First-principles data

QSGW with the vertex predicts that CdSiP2 (I-42d) (on the r2SCAN structure) has a calculated band gap of 2.24 eV. Measurements on CdSiP2 (I-42d) find a band gap of 2.2 eV.
vdW-DF-cx predicts that hexagonal Sc3In has a lattice constant a of 6.335 Å and a lattice constant c of 5.154 Å. Measurements on it find a = 6.421, c = 5.183 Å (diffraction).
BLYP gives corundum-type Mg4Ta2O9 a highest phonon at Γ with LO-TO splitting of 776 cm⁻¹.
PBE+D3 gives KTP-type RbTiO(PO4) an isotropic shear modulus of 50.6 GPa, an isotropic Young's modulus of 126 GPa, an isotropic Poisson's ratio of 0.247, an elastic constant C11 of 154 GPa, an elastic constant C12 of 41.3 GPa and an elastic constant C13 of 45.8 GPa.